Relaxed structures from a DFT study of Mn on Ti's site in TiO2 (P42/mnm)

They can include metastable forms and reference structures, such as a clean host or a free molecule. Learned potentials proposed many of the starting structures, and made any amorphous part.

A periodic cell (MnO52Ti25, charge +3), relaxed in HSE06 with forces of up to 0.16 eV/Å left:
78
Lattice="9.1927 0 -2.9531 0 4.5963 -8.8593 4.5963 9.1927 0" pbc="T T T"
O 8.321 5.479 -10.408
Ti 6.775 7.052 -10.359
O 10.104 8.286 -10.334
O 8.333 10.056 -10.334
Ti 11.518 11.514 -10.29
O 10.087 12.894 -10.347
Ti 4.628 4.599 -8.885
O 1.333 5.932 -8.86
O 6.031 5.983 -8.878
O 10.574 5.991 -8.856
O 3.164 7.759 -8.865
O 7.81 7.764 -8.876
Ti 4.536 9.215 -8.88
O 5.997 10.591 -8.88
O 10.619 10.611 -8.86
O 7.799 12.361 -8.875
O 12.396 12.422 -8.87
Mn 0.049 4.581 -8.809
Ti 9.237 9.155 -8.812
Ti 9.294 4.476 -8.729
O 0.887 3.72 -7.412
O 5.489 3.699 -7.368
O 3.705 5.477 -7.397
O 8.322 5.465 -7.381
Ti 6.951 6.832 -7.415
Ti 2.338 6.899 -7.363
Ti 11.441 6.877 -7.382
O 5.489 8.291 -7.419
O 10.097 8.31 -7.371
O 3.707 10.085 -7.397
O 8.311 10.075 -7.391
O 12.894 10.094 -7.413
Ti 6.882 11.483 -7.435
Ti 11.449 11.485 -7.336
Ti 4.59 4.628 -5.961
Ti 4.657 9.166 -6.022
O 3.176 3.192 -5.9
O 7.801 3.177 -5.876
O 6.007 5.995 -5.906
O 10.611 6.036 -5.898
O 3.187 7.769 -5.927
O 7.791 7.778 -5.907
Ti 9.148 9.195 -5.892
O 6.001 10.594 -5.922
O 10.614 10.595 -5.886
Ti 9.139 4.605 -5.824
Ti 2.361 2.284 -4.469
O 5.484 8.294 -4.462
Ti 6.757 2.437 -4.388
O 0.905 3.671 -4.386
O 5.456 3.733 -4.417
O 10.092 3.709 -4.423
O 3.678 5.512 -4.44
O 8.304 5.49 -4.407
Ti 6.909 6.877 -4.443
Ti 11.473 6.979 -4.43
O 10.078 8.306 -4.418
O 8.289 10.081 -4.426
O 8.317 0.873 -4.338
Ti 4.581 9.213 -3.162
O 3.168 3.168 -2.951
Ti 4.521 4.717 -2.977
O 12.449 7.858 -2.954
O 1.361 1.34 -2.895
O 5.996 1.418 -2.944
O 7.785 3.189 -2.946
Ti 9.333 4.584 -2.933
O 5.969 6.023 -2.939
O 10.63 6.025 -2.938
O 3.222 7.833 -2.907
O 7.768 7.793 -2.938
Ti 9.192 9.168 -2.938
O 3.709 0.882 -1.464
Ti 2.315 2.267 -1.513
O 5.456 3.731 -1.491
O 3.679 5.496 -1.476
Ti 7.047 6.756 -1.481
O 5.49 8.297 -1.376

A periodic cell (MnO52Ti25, charge +2, net moment 1 μB), relaxed in HSE06:
78
Lattice="9.1927 0 -2.9531 0 4.5963 -8.8593 4.5963 9.1927 0" pbc="T T T"
O 8.311 5.488 -10.424
Ti 6.76 7.048 -10.337
O 10.107 8.292 -10.333
O 8.332 10.06 -10.331
Ti 11.504 11.518 -10.306
O 10.087 12.896 -10.341
Mn 0.009 4.601 -8.858
Ti 4.57 4.623 -8.874
O 1.35 5.942 -8.863
O 6.024 5.991 -8.874
O 10.577 5.988 -8.863
O 3.16 7.761 -8.868
O 7.809 7.767 -8.874
Ti 4.524 9.257 -8.855
O 5.993 10.595 -8.876
O 10.615 10.612 -8.863
O 7.793 12.372 -8.875
O 12.393 12.425 -8.877
Ti 9.312 4.461 -8.754
Ti 9.237 9.154 -8.82
O 0.879 3.722 -7.423
O 5.49 3.702 -7.381
O 3.709 5.48 -7.388
O 8.321 5.473 -7.386
Ti 6.935 6.845 -7.399
Ti 2.324 6.86 -7.374
Ti 11.478 6.883 -7.381
O 5.484 8.292 -7.409
O 10.099 8.299 -7.374
O 3.705 10.082 -7.384
O 8.312 10.076 -7.396
O 12.886 10.107 -7.416
Ti 6.881 11.506 -7.41
Ti 11.424 11.522 -7.35
Ti 4.661 9.127 -5.97
O 3.181 3.186 -5.912
O 7.792 3.192 -5.889
Ti 4.631 4.581 -5.904
O 6.004 5.997 -5.906
O 10.604 6.025 -5.898
O 3.189 7.763 -5.918
O 7.787 7.789 -5.906
Ti 9.162 9.195 -5.905
O 6.001 10.594 -5.921
O 10.611 10.598 -5.901
Ti 9.121 4.655 -5.84
Ti 2.354 2.245 -4.451
Ti 6.93 2.293 -4.391
O 0.907 3.677 -4.398
O 5.479 3.71 -4.416
O 10.088 3.708 -4.429
O 3.692 5.487 -4.438
O 8.308 5.495 -4.406
Ti 6.852 6.94 -4.417
Ti 11.49 6.941 -4.437
O 5.47 8.314 -4.428
O 10.083 8.306 -4.425
O 8.302 10.083 -4.429
O 12.918 10.067 -4.388
Ti 4.481 9.325 -3.057
Ti 4.546 4.636 -2.993
Ti 9.304 4.561 -2.952
O 12.443 7.846 -2.952
O 1.399 1.361 -2.938
O 6 1.413 -2.936
O 3.177 3.174 -2.949
O 7.795 3.193 -2.937
O 5.981 6.02 -2.939
O 10.631 6.024 -2.945
O 3.215 7.8 -2.945
O 7.768 7.795 -2.937
Ti 9.228 9.172 -2.939
O 3.708 0.889 -1.471
Ti 2.296 2.287 -1.495
O 5.46 3.728 -1.48
O 3.684 5.498 -1.479
Ti 7.038 6.748 -1.483
O 5.487 8.301 -1.391

A periodic cell (MnO52Ti25, net moment 3 μB), relaxed in HSE06 with forces of up to 0.16 eV/Å left:
78
Lattice="9.1927 0 -2.9531 0 4.5963 -8.8593 4.5963 9.1927 0" pbc="T T T"
O 8.317 5.475 -10.375
Ti 6.913 6.881 -10.346
O 10.089 8.306 -10.339
O 8.308 10.093 -10.337
Ti 11.513 11.513 -10.332
O 10.089 12.898 -10.337
Mn 0.004 4.598 -8.859
Ti 4.598 4.595 -8.857
Ti 9.189 4.594 -8.875
O 1.367 5.963 -8.859
O 6.016 5.992 -8.864
O 10.595 5.998 -8.856
O 3.172 7.764 -8.861
O 7.796 7.781 -8.865
Ti 4.591 9.182 -8.861
Ti 9.194 9.207 -8.862
O 6.002 10.587 -8.859
O 10.608 10.605 -8.859
O 7.793 12.38 -8.86
O 12.394 12.387 -8.856
O 0.88 3.717 -7.421
O 5.492 3.7 -7.378
O 3.706 5.486 -7.383
O 8.305 5.488 -7.39
Ti 2.284 6.876 -7.381
Ti 6.896 6.899 -7.39
O 5.487 8.292 -7.383
O 10.09 8.303 -7.383
O 3.705 10.08 -7.381
O 8.305 10.088 -7.384
O 12.896 10.08 -7.374
Ti 6.875 11.498 -7.395
Ti 11.488 11.481 -7.371
O 3.181 3.193 -5.912
O 7.799 3.183 -5.9
Ti 4.605 4.6 -5.9
Ti 9.201 4.602 -5.911
O 6.005 6 -5.904
O 10.604 6.008 -5.902
O 3.188 7.78 -5.912
O 7.788 7.788 -5.907
Ti 4.587 9.189 -5.9
Ti 9.191 9.186 -5.91
O 5.994 10.605 -5.911
O 10.611 10.595 -5.9
Ti 2.305 2.304 -4.439
Ti 6.923 2.29 -4.415
O 0.896 3.708 -4.439
O 5.488 3.701 -4.428
O 10.088 3.709 -4.431
O 3.702 5.485 -4.428
O 8.306 5.497 -4.43
Ti 2.299 6.891 -4.427
Ti 6.897 6.89 -4.424
Ti 11.515 6.914 -4.427
O 5.488 8.301 -4.421
O 10.087 8.303 -4.429
O 8.3 10.088 -4.433
O 12.913 10.072 -4.391
O 1.398 1.401 -2.956
O 6 1.408 -2.952
O 3.185 3.183 -2.952
O 7.791 3.201 -2.953
Ti 9.21 4.607 -2.95
O 10.621 6.024 -2.951
O 3.198 7.79 -2.955
O 12.425 7.825 -2.953
Ti 9.195 9.193 -2.954
Ti 4.6 4.583 -2.949
O 5.997 6.008 -2.946
O 7.777 7.795 -2.948
Ti 4.61 9.191 -2.935
O 3.704 0.89 -1.475
Ti 2.282 2.278 -1.478
O 5.485 3.695 -1.475
O 3.703 5.484 -1.473
Ti 6.884 6.903 -1.468
O 5.477 8.314 -1.438

A periodic cell (MnO52Ti25, charge -1, net moment 4 μB), relaxed in HSE06 with forces of up to 0.11 eV/Å left:
78
Lattice="9.1927 0 -2.9531 0 4.5963 -8.8593 4.5963 9.1927 0" pbc="T T T"
Ti 11.496 11.482 -10.36
O 8.3 5.488 -10.333
Ti 6.905 6.88 -10.345
O 10.084 8.302 -10.329
O 8.292 10.078 -10.333
O 10.078 12.888 -10.332
Mn 0.002 4.596 -8.859
Ti 4.604 4.593 -8.858
Ti 9.197 4.593 -8.915
O 6.005 5.999 -8.86
O 10.607 6.006 -8.863
O 1.487 6.079 -8.857
O 3.228 7.825 -8.858
O 7.788 7.778 -8.861
Ti 9.203 9.205 -8.867
O 6.004 10.612 -8.857
O 7.789 12.392 -8.857
O 12.378 12.377 -8.865
Ti 4.609 9.188 -8.838
O 10.583 10.584 -8.84
O 0.894 3.702 -7.379
O 5.493 3.704 -7.384
O 3.717 5.497 -7.379
O 8.295 5.486 -7.385
Ti 2.302 6.901 -7.398
Ti 6.911 6.894 -7.388
O 5.504 8.304 -7.38
O 10.082 8.294 -7.379
O 3.707 10.086 -7.375
O 8.294 10.082 -7.378
O 12.902 10.091 -7.381
Ti 6.892 11.496 -7.372
Ti 11.501 11.48 -7.394
O 3.195 3.197 -5.906
O 7.786 3.182 -5.908
Ti 4.605 4.6 -5.903
Ti 9.201 4.605 -5.934
O 6.002 6.003 -5.903
O 10.587 5.987 -5.925
O 3.206 7.8 -5.886
O 7.791 7.785 -5.908
Ti 4.591 9.184 -5.878
Ti 9.192 9.188 -5.908
O 6.007 10.606 -5.903
O 10.6 10.592 -5.906
Ti 2.294 2.308 -4.419
Ti 6.903 2.291 -4.439
O 0.891 3.697 -4.431
O 5.499 3.707 -4.433
O 10.086 3.703 -4.437
O 3.711 5.494 -4.433
O 8.29 5.484 -4.432
Ti 2.302 6.893 -4.428
Ti 6.883 6.896 -4.425
Ti 11.491 6.885 -4.416
O 5.499 8.303 -4.427
O 10.076 8.292 -4.432
O 8.3 10.086 -4.428
O 12.9 10.087 -4.433
O 6.005 1.396 -2.954
O 3.209 3.205 -2.971
O 7.79 3.177 -2.954
Ti 9.184 4.598 -2.973
O 6.005 6.01 -2.95
O 10.566 5.965 -2.953
O 12.305 7.709 -2.955
O 7.789 7.789 -2.952
Ti 9.187 9.195 -2.953
O 1.416 1.412 -2.946
Ti 4.592 4.583 -2.943
O 3.187 7.783 -2.948
Ti 4.599 9.193 -2.896
O 3.715 0.9 -1.48
Ti 2.297 2.307 -1.452
O 5.501 3.711 -1.478
O 3.71 5.487 -1.483
Ti 6.889 6.904 -1.468
O 5.493 8.301 -1.479

A periodic cell (MnO52Ti25, charge -2, net moment 5 μB), relaxed in HSE06:
78
Lattice="9.1927 0 -2.9531 0 4.5963 -8.8593 4.5963 9.1927 0" pbc="T T T"
Ti 11.503 11.487 -10.359
Ti 6.945 6.839 -10.339
O 10.084 8.289 -10.325
O 8.302 10.066 -10.339
O 10.084 12.894 -10.323
O 8.248 5.539 -10.183
Mn 0.002 4.596 -8.859
Ti 4.601 4.623 -8.853
Ti 9.201 4.587 -8.868
O 10.607 6.006 -8.853
O 1.477 6.063 -8.858
O 3.222 7.823 -8.857
Ti 4.615 9.179 -8.864
Ti 9.177 9.215 -8.864
O 5.996 10.623 -8.856
O 10.579 10.59 -8.851
O 7.774 12.4 -8.859
O 12.371 12.38 -8.86
O 5.967 6.022 -8.836
O 7.769 7.81 -8.838
O 5.482 3.709 -7.395
O 3.699 5.49 -7.374
O 8.297 5.497 -7.356
Ti 2.287 6.898 -7.394
Ti 6.918 6.898 -7.38
O 5.495 8.313 -7.387
O 10.088 8.293 -7.377
O 3.708 10.096 -7.379
O 8.304 10.074 -7.376
O 12.895 10.096 -7.411
Ti 6.859 11.531 -7.373
Ti 11.483 11.497 -7.394
O 0.947 3.649 -7.228
O 3.228 3.175 -5.884
O 7.762 3.215 -5.931
Ti 4.594 4.586 -5.887
Ti 9.2 4.594 -5.911
O 6.003 6.002 -5.907
O 10.591 5.99 -5.917
O 3.203 7.798 -5.895
O 7.791 7.787 -5.905
Ti 4.593 9.194 -5.9
Ti 9.2 9.202 -5.925
O 6.031 10.574 -5.88
O 10.566 10.613 -5.928
O 12.847 10.139 -4.583
O 5.496 8.291 -4.455
Ti 2.311 2.291 -4.417
Ti 6.934 2.257 -4.438
O 0.898 3.693 -4.4
O 5.49 3.715 -4.435
O 10.086 3.692 -4.432
O 3.705 5.495 -4.434
O 8.298 5.475 -4.425
Ti 2.301 6.894 -4.43
Ti 6.876 6.89 -4.432
Ti 11.506 6.89 -4.417
O 10.094 8.298 -4.438
O 8.312 10.079 -4.416
O 1.422 1.408 -2.952
O 6.02 1.388 -2.953
O 3.215 3.198 -2.96
O 7.798 3.165 -2.955
O 6.025 5.978 -2.974
O 10.572 5.965 -2.955
O 12.316 7.725 -2.954
O 3.187 7.781 -2.959
O 7.826 7.766 -2.975
Ti 9.192 9.165 -2.958
Ti 4.616 4.573 -2.947
Ti 9.178 4.609 -2.948
Ti 4.593 9.201 -2.944
O 5.545 8.249 -1.629
O 3.71 0.894 -1.489
Ti 2.291 2.302 -1.453
O 5.491 3.722 -1.473
O 3.709 5.499 -1.487
Ti 6.849 6.949 -1.472

A periodic cell (MnO52Ti25, charge -3), relaxed in HSE06 with forces of up to 0.21 eV/Å left:
78
Lattice="9.1927 0 -2.9531 0 4.5963 -8.8593 4.5963 9.1927 0" pbc="T T T"
Mn 9.198 4.602 -11.738
Ti 11.521 11.499 -10.354
O 8.221 5.578 -10.317
Ti 6.909 6.886 -10.331
O 10.089 8.29 -10.333
O 8.324 10.075 -10.339
O 10.097 12.913 -10.33
Ti 9.192 4.59 -9.084
O 1.437 6.036 -8.862
O 10.602 6.001 -8.867
Ti 9.207 9.207 -8.889
O 6.03 10.576 -8.853
O 7.826 12.367 -8.858
O 12.391 12.394 -8.879
Ti 4.613 4.587 -8.842
O 5.978 6.025 -8.837
O 3.209 7.808 -8.848
O 7.776 7.816 -8.84
Ti 4.627 9.193 -8.805
O 10.597 10.598 -8.849
O 5.496 3.719 -7.38
O 3.698 5.483 -7.375
O 8.29 5.506 -7.385
Ti 2.256 6.857 -7.387
Ti 6.935 6.871 -7.381
O 5.487 8.311 -7.364
O 10.104 8.289 -7.376
O 3.714 10.099 -7.368
O 8.328 10.066 -7.374
O 12.896 10.106 -7.373
Ti 6.884 11.49 -7.35
Ti 11.537 11.46 -7.378
O 5.581 12.817 -7.372
Ti 9.213 4.622 -5.998
O 3.221 3.179 -5.876
O 7.782 3.209 -5.924
Ti 4.598 4.581 -5.884
O 6.004 6.013 -5.898
O 10.595 5.998 -5.926
O 3.203 7.8 -5.886
O 7.794 7.791 -5.9
Ti 9.19 9.198 -5.916
O 6.025 10.579 -5.873
O 10.591 10.612 -5.921
Ti 4.587 9.163 -5.822
O 8.25 0.951 -4.425
Ti 2.262 2.325 -4.395
Ti 6.918 2.292 -4.424
O 0.905 3.687 -4.428
O 5.483 3.73 -4.427
O 10.088 3.708 -4.436
O 3.699 5.507 -4.429
O 8.308 5.495 -4.438
Ti 2.311 6.907 -4.402
Ti 6.86 6.915 -4.409
Ti 11.518 6.926 -4.379
O 5.502 8.294 -4.413
O 10.097 8.31 -4.425
O 8.306 10.078 -4.422
O 5.976 1.434 -2.955
O 3.204 3.202 -2.958
O 7.77 3.223 -2.959
Ti 9.168 4.613 -3.005
O 6.016 5.993 -2.956
O 7.811 7.783 -2.956
O 12.362 7.765 -2.952
Ti 9.182 9.215 -2.952
O 1.408 1.403 -2.922
Ti 4.591 4.597 -2.915
O 10.591 5.996 -2.948
O 3.198 7.798 -2.937
Ti 4.615 9.214 -2.738
O 3.707 0.893 -1.472
O 5.468 3.729 -1.467
O 3.703 5.507 -1.471
O 5.546 8.252 -1.475
Ti 2.294 2.321 -1.409
Ti 6.887 6.931 -1.448

A periodic cell (MnO52Ti25, charge -3, net moment 6 μB), relaxed in HSE06 with forces of up to 0.10 eV/Å left:
78
Lattice="9.1927 0 -2.9531 0 4.5963 -8.8593 4.5963 9.1927 0" pbc="T T T"
Ti 6.972 6.823 -10.333
O 10.081 8.292 -10.318
O 8.299 10.067 -10.332
Ti 11.504 11.485 -10.337
O 10.087 12.9 -10.32
O 8.221 5.575 -10.241
Ti 9.198 4.599 -8.851
O 3.233 7.834 -8.859
Ti 9.177 9.216 -8.856
O 6.007 10.62 -8.86
O 12.333 12.348 -8.855
O 7.791 12.398 -8.866
Ti 4.616 4.608 -8.841
O 5.975 6.018 -8.821
O 10.646 6.049 -8.848
O 1.492 6.073 -8.848
O 7.777 7.808 -8.823
Ti 4.634 9.183 -8.848
O 10.568 10.577 -8.85
O 5.48 3.71 -7.386
O 3.704 5.494 -7.372
Ti 2.279 6.888 -7.365
Ti 6.935 6.877 -7.375
O 5.497 8.325 -7.377
O 10.09 8.294 -7.366
O 3.714 10.103 -7.377
O 8.309 10.071 -7.368
O 12.897 10.105 -7.403
Ti 11.502 11.49 -7.388
Ti 6.83 11.562 -7.355
O 0.966 3.642 -7.27
O 8.287 5.51 -7.32
O 3.226 3.189 -5.876
O 7.76 3.219 -5.932
Ti 4.59 4.591 -5.875
Ti 9.223 4.598 -5.901
O 5.996 6.01 -5.892
O 10.594 5.994 -5.913
O 3.218 7.821 -5.888
O 7.789 7.795 -5.892
Ti 4.598 9.187 -5.891
Ti 9.179 9.217 -5.925
O 6.028 10.587 -5.87
O 10.558 10.609 -5.915
O 12.848 10.152 -4.585
Ti 2.286 2.314 -4.399
Ti 6.912 2.28 -4.44
O 5.49 3.719 -4.438
O 10.09 3.694 -4.418
O 3.704 5.503 -4.43
O 8.304 5.48 -4.415
Ti 2.311 6.912 -4.412
Ti 6.875 6.897 -4.421
Ti 11.497 6.91 -4.399
O 5.502 8.299 -4.45
O 10.097 8.297 -4.429
O 8.311 10.076 -4.407
O 0.927 3.665 -4.335
Mn 9.192 0.009 -2.951
O 6.001 1.4 -2.972
O 7.789 3.186 -2.975
Ti 9.176 4.608 -2.951
O 6.026 5.985 -2.972
O 10.568 5.965 -2.957
O 7.828 7.77 -2.967
Ti 9.199 9.193 -2.962
O 1.438 1.4 -2.932
O 3.233 3.199 -2.941
Ti 4.612 4.584 -2.919
O 12.311 7.723 -2.945
O 3.195 7.792 -2.947
Ti 4.609 9.22 -2.915
O 5.55 8.249 -1.624
O 3.72 0.899 -1.478
O 5.488 3.742 -1.47
O 3.713 5.508 -1.486
Ti 6.872 6.949 -1.464
Ti 2.326 2.311 -1.425

A periodic cell (MnO52Ti25, charge +3, net moment 2 μB), relaxed in HSE06 with forces of up to 0.11 eV/Å left:
78
Lattice="9.1927 0 -2.9531 0 4.5963 -8.8593 4.5963 9.1927 0" pbc="T T T"
O 8.334 5.474 -10.424
Ti 6.769 7.043 -10.361
O 10.089 8.307 -10.333
O 8.309 10.088 -10.335
Ti 11.494 11.538 -10.299
O 10.09 12.889 -10.341
Ti 4.624 4.585 -8.866
O 1.348 5.944 -8.859
O 6.027 5.981 -8.883
O 10.566 5.991 -8.866
O 3.164 7.761 -8.862
O 7.798 7.772 -8.882
Ti 9.18 9.222 -8.853
O 5.999 10.575 -8.862
O 10.619 10.603 -8.852
O 7.802 12.365 -8.863
O 12.41 12.407 -8.873
Mn 4.671 13.738 -8.858
Ti 4.585 9.208 -8.841
Ti 9.288 4.492 -8.746
O 0.901 3.705 -7.43
O 5.492 3.697 -7.367
O 3.705 5.486 -7.397
O 8.322 5.463 -7.386
Ti 2.303 6.887 -7.375
Ti 6.925 6.861 -7.422
Ti 11.436 6.907 -7.377
O 5.482 8.288 -7.403
O 10.086 8.303 -7.382
O 3.705 10.086 -7.387
O 8.305 10.084 -7.381
O 12.917 10.066 -7.377
Ti 6.907 11.488 -7.394
Ti 11.519 11.424 -7.327
Ti 4.598 4.625 -5.967
Ti 4.584 9.201 -5.956
O 3.175 3.191 -5.906
O 7.801 3.176 -5.873
O 6.008 5.987 -5.915
O 10.602 6.021 -5.899
O 3.175 7.775 -5.928
O 7.799 7.774 -5.915
Ti 9.193 9.164 -5.91
O 5.989 10.593 -5.912
O 10.618 10.588 -5.886
Ti 9.176 4.611 -5.85
O 5.504 8.272 -4.461
Ti 2.356 2.255 -4.444
Ti 6.769 2.454 -4.397
O 0.909 3.678 -4.395
O 5.454 3.726 -4.418
O 10.094 3.707 -4.416
O 3.674 5.512 -4.442
O 8.303 5.491 -4.426
Ti 6.942 6.851 -4.448
Ti 11.494 6.958 -4.421
O 10.082 8.3 -4.424
O 8.297 10.081 -4.432
O 8.333 0.877 -4.341
Ti 4.711 9.099 -3.055
O 7.781 3.199 -2.952
Ti 4.49 4.721 -2.972
O 5.975 6.008 -2.952
O 7.777 7.789 -2.956
O 1.378 1.37 -2.934
O 5.996 1.41 -2.95
O 3.168 3.174 -2.945
Ti 9.286 4.601 -2.922
O 10.622 6.023 -2.942
O 3.199 7.823 -2.934
O 12.427 7.857 -2.95
Ti 9.187 9.201 -2.944
O 3.711 0.882 -1.473
Ti 2.3 2.285 -1.487
O 5.455 3.723 -1.487
O 3.683 5.506 -1.471
Ti 6.915 6.877 -1.483
O 5.492 8.297 -1.426

A periodic cell (MnO52Ti25, charge -3, net moment 6 μB), relaxed in HSE06 with forces of up to 0.19 eV/Å left:
78
Lattice="9.1927 0 -2.9531 0 4.5963 -8.8593 4.5963 9.1927 0" pbc="T T T"
Ti 6.952 6.828 -10.352
Ti 11.508 11.481 -10.382
O 10.072 8.29 -10.322
O 8.295 10.069 -10.336
O 10.079 12.898 -10.321
O 8.221 5.522 -10.187
Mn 0.002 4.596 -8.859
Ti 4.603 4.633 -8.852
Ti 9.215 4.594 -8.858
O 10.574 5.974 -8.939
O 1.484 6.062 -8.875
O 3.229 7.833 -8.879
Ti 4.613 9.164 -8.879
Ti 9.175 9.227 -8.854
O 6 10.628 -8.862
O 7.775 12.401 -8.856
O 12.366 12.372 -8.852
O 5.966 6.02 -8.83
O 7.776 7.804 -8.839
O 10.57 10.579 -8.846
O 5.485 3.701 -7.4
O 3.705 5.485 -7.375
O 8.304 5.505 -7.356
Ti 2.277 6.898 -7.351
Ti 6.924 6.909 -7.382
O 5.516 8.326 -7.396
O 10.073 8.305 -7.372
O 3.723 10.108 -7.386
O 8.293 10.079 -7.372
O 12.892 10.083 -7.411
Ti 6.85 11.532 -7.361
Ti 11.476 11.52 -7.411
O 0.933 3.627 -7.234
O 3.235 7.824 -5.985
O 3.231 3.184 -5.892
O 7.756 3.205 -5.938
Ti 4.583 4.586 -5.88
Ti 9.218 4.604 -5.901
O 6.004 6.003 -5.913
O 7.79 7.786 -5.898
Ti 4.576 9.184 -5.911
Ti 9.211 9.203 -5.931
O 6.038 10.583 -5.873
O 10.563 10.604 -5.919
O 10.558 5.964 -5.827
O 12.861 10.161 -4.578
Ti 11.517 6.89 -4.461
O 5.49 8.283 -4.456
Ti 2.317 2.268 -4.402
Ti 6.944 2.256 -4.449
O 0.902 3.706 -4.401
O 5.501 3.709 -4.44
O 10.071 3.68 -4.425
O 3.721 5.483 -4.439
O 8.278 5.462 -4.415
Ti 2.3 6.894 -4.429
Ti 6.87 6.88 -4.429
O 10.089 8.304 -4.436
O 8.308 10.087 -4.411
O 1.428 1.417 -2.959
O 6.018 1.387 -2.955
O 3.223 3.208 -2.966
Ti 4.618 4.56 -2.958
O 6.018 5.984 -2.972
O 7.828 7.769 -2.982
Ti 4.579 9.194 -2.954
Ti 9.19 9.154 -2.96
O 7.794 3.161 -2.949
Ti 9.18 4.624 -2.932
O 10.565 5.956 -2.932
O 12.309 7.725 -2.936
O 3.221 7.814 -2.873
O 5.573 8.266 -1.624
O 3.715 0.891 -1.491
O 5.498 3.719 -1.476
O 3.722 5.498 -1.489
Ti 6.841 6.96 -1.461
Ti 2.285 2.307 -1.428

A periodic cell (MnO52Ti25, charge +3), relaxed in DD-RSH-CAM with forces of up to 0.16 eV/Å left:
78
Lattice="9.1927 0 -2.9531 0 4.5963 -8.8593 4.5963 9.1927 0" pbc="T T T"
O 8.348 5.411 -10.485
Ti 6.828 6.966 -10.361
O 10.088 8.283 -10.346
O 8.297 10.083 -10.336
Ti 11.512 11.527 -10.344
O 10.075 12.896 -10.333
Ti 9.211 4.545 -8.887
Ti 4.615 4.617 -8.861
Mn 0.153 4.761 -8.854
O 1.318 5.895 -8.864
O 6.017 5.981 -8.871
O 10.592 6.004 -8.866
O 3.153 7.752 -8.858
O 7.794 7.757 -8.88
Ti 9.214 9.193 -8.851
O 6.006 10.575 -8.856
O 7.791 12.373 -8.868
O 12.389 12.382 -8.87
Ti 4.582 9.215 -8.832
O 10.601 10.578 -8.844
O 0.909 3.736 -7.45
O 5.486 3.697 -7.377
O 3.703 5.496 -7.389
O 8.3 5.483 -7.403
Ti 6.911 6.874 -7.41
O 5.478 8.29 -7.371
O 10.075 8.284 -7.375
O 3.704 10.073 -7.376
O 8.304 10.075 -7.392
O 12.901 10.083 -7.353
Ti 6.911 11.518 -7.421
Ti 11.477 11.456 -7.373
Ti 11.427 6.841 -7.321
Ti 2.394 6.96 -7.271
O 3.177 3.183 -5.917
O 7.787 3.18 -5.902
Ti 4.627 4.588 -5.909
Ti 9.151 4.6 -5.915
O 6.004 5.997 -5.904
O 10.586 5.983 -5.909
O 3.196 7.79 -5.888
O 7.781 7.783 -5.91
Ti 4.639 9.2 -5.884
Ti 9.183 9.193 -5.905
O 5.993 10.598 -5.922
O 10.611 10.58 -5.9
Ti 2.28 2.272 -4.474
O 0.885 3.692 -4.467
O 8.343 0.9 -4.352
Ti 6.91 2.306 -4.409
O 5.487 3.71 -4.425
O 10.086 3.691 -4.431
O 3.704 5.487 -4.426
O 8.302 5.486 -4.443
Ti 6.902 6.916 -4.442
Ti 11.525 6.941 -4.377
O 5.492 8.299 -4.407
O 10.071 8.294 -4.418
O 8.288 10.079 -4.439
O 5.978 1.411 -2.959
O 3.183 3.195 -2.974
O 7.771 3.193 -2.955
Ti 9.25 4.601 -2.966
Ti 4.62 4.674 -2.97
Ti 9.19 9.201 -2.952
O 1.411 1.4 -2.943
O 5.988 6.015 -2.941
O 10.589 5.988 -2.945
O 3.186 7.787 -2.938
O 7.761 7.794 -2.938
O 12.363 7.762 -2.945
Ti 4.577 9.192 -2.912
Ti 2.371 2.379 -1.579
O 3.693 0.899 -1.467
O 5.483 3.692 -1.473
O 3.705 5.479 -1.47
Ti 6.943 6.851 -1.468
O 5.423 8.329 -1.357

A periodic cell (MnO52Ti25, charge +3), relaxed in DD-RSH-CAM with forces of up to 0.16 eV/Å left:
78
Lattice="9.1927 0 -2.9531 0 4.5963 -8.8593 4.5963 9.1927 0" pbc="T T T"
O 8.283 5.456 -10.419
Ti 6.745 7.064 -10.349
O 10.089 8.277 -10.343
O 8.311 10.079 -10.331
Ti 11.476 11.508 -10.292
O 10.079 12.904 -10.337
Ti 4.609 4.638 -8.863
O 1.291 5.886 -8.859
O 6.012 6.001 -8.876
O 10.59 5.998 -8.867
O 3.153 7.764 -8.856
O 7.786 7.775 -8.878
O 6.002 10.589 -8.864
O 10.613 10.598 -8.853
O 7.789 12.373 -8.873
O 12.394 12.405 -8.874
Ti 9.32 4.486 -8.771
Ti 9.184 9.178 -8.849
Ti 4.562 9.259 -8.823
O 5.489 3.708 -7.383
O 3.682 5.492 -7.404
O 8.323 5.462 -7.386
Ti 6.917 6.861 -7.408
O 5.479 8.297 -7.388
O 10.08 8.29 -7.38
O 3.705 10.084 -7.372
O 8.309 10.077 -7.391
O 12.915 10.093 -7.374
Ti 6.921 11.521 -7.431
Ti 11.501 11.462 -7.355
O 5.47 12.888 -7.433
Ti 11.431 6.861 -7.328
Ti 2.409 6.97 -7.271
O 3.182 3.186 -5.926
O 7.795 3.178 -5.886
Ti 4.626 4.56 -5.918
Ti 9.121 4.598 -5.858
O 6.008 6 -5.917
O 10.601 6.001 -5.889
O 3.199 7.793 -5.883
O 7.792 7.78 -5.918
Ti 4.656 9.206 -5.895
Ti 9.209 9.191 -5.912
O 6.003 10.594 -5.917
O 10.611 10.591 -5.905
Ti 2.334 2.218 -4.475
Ti 6.896 6.93 -4.456
Ti 6.901 2.291 -4.384
O 0.913 3.679 -4.417
O 5.489 3.717 -4.43
O 10.085 3.681 -4.408
O 3.699 5.494 -4.441
O 8.307 5.479 -4.428
Ti 11.501 6.923 -4.425
O 5.5 8.301 -4.426
O 10.077 8.304 -4.42
O 12.911 10.041 -4.396
O 8.304 10.079 -4.442
O 1.428 1.408 -2.963
O 3.203 3.2 -2.98
Ti 4.597 4.725 -2.992
O 5.998 6.012 -2.959
O 3.177 7.782 -2.955
O 7.781 7.785 -2.954
O 5.979 1.422 -2.939
O 7.773 3.181 -2.939
Ti 9.272 4.603 -2.936
O 10.612 6.01 -2.941
O 12.4 7.809 -2.946
Ti 4.605 9.218 -2.928
Ti 9.2 9.177 -2.942
Ti 2.394 2.394 -1.593
O 3.685 0.9 -1.463
O 5.451 3.737 -1.478
O 3.692 5.504 -1.476
Ti 6.939 6.871 -1.486
O 5.461 8.288 -1.448
Mn 4.56 9.079 -0.046
